Calculated properties

Q: What does LDA give for O4 Os1 (I-42m, tetragonal) (pressure: 1 GPa)?
A: The theoretical smallest direct gap is 3.512 eV.

Task: estimate the HSE03 result for KVN2 (Fd-3m).
Answer: theoretical smallest direct gap 1.126 eV

In experiments on Cu1 Ga1 O3 S1 Sr2 (P4/nmm), the band gap is 2.43 eV (powder, diffuse reflectance).
Q: What does GLLB-SC give for Cu1 Ga1 O3 S1 Sr2 (P4/nmm, tetragonal)?
A: The theoretical smallest direct gap is 1.982 eV.

Q: What does HSE06 give for Bi1 Ga1 Hf2 Ni2 (P-4m2, tetragonal)?
A: The theoretical smallest direct gap is 0.394 eV.

Task: estimate the HSE06 result for Br1 I1 Rb1 (Cm, monoclinic) (in the CsIBr lattice).
Answer: theoretical smallest direct gap 2.134 eV

Experiment gives Al2Se3 (wurtzite, P63mc) a band gap of 3.1 eV (298 K).
Task: estimate the r2SCAN result for Al2Se3 (Pna21).
Answer: theoretical smallest direct gap 1.564 eV

Q: What does HSE06 give for Ca2AgCuS2F2 (P-4m2)?
A: The theoretical smallest direct gap is 2.489 eV and the median energy of the optical transitions is 7.246 eV.

Q: What does HSE06+D3 give for B1 C5 Cl2 Mn1 O5 (Fdd2, orthorhombic) (pressure: 1 GPa)?
A: The theoretical smallest direct gap is 5.051 eV.

Q: What does r²SCANh give for ordered Hf0.5Ti0.5S1.5Se0.5 (Cm, monoclinic) (shear strain of +5.4% between the [001] and [010] directions)?
A: The theoretical smallest direct gap is 0.949 eV.

Task: estimate the HSE06 result for Br1 P1 Pb1 Sr1 (R3m, rhombohedral) (uniaxial strain ∥ [1-100]: +0.5%).
Answer: theoretical smallest direct gap 1.981 eV

Task: estimate the HSE06 result for Ca2 In1 La1 S4 (P2/m, monoclinic) (ε_biax = +2.4% in the (001) plane, all other strains zero).
Answer: theoretical smallest direct gap 1.366 eV

Q: What does LDA give for C1 Cl1 N1 (I4mm, tetragonal)?
A: The theoretical smallest direct gap is 4.800 eV.

Q: What does HISS give for GaAl3P2As2 (Amm2) (-2.4% biaxial strain in the (010) plane, other dimensions held)?
A: The theoretical smallest direct gap is 2.180 eV.

Q: What does r2SCAN give for ordered In0.125Ga0.375Al0.5As (R3m, rhombohedral)?
A: The theoretical smallest direct gap is 0.964 eV.

Task: estimate the MS0 result for Al1 B1 Ga1 Sb3 (Cm, monoclinic).
Answer: theoretical smallest direct gap 0.692 eV

Task: estimate the HSE06 result for Ba2CdBi2 (Cmc21).
Answer: theoretical smallest direct gap 0.469 eV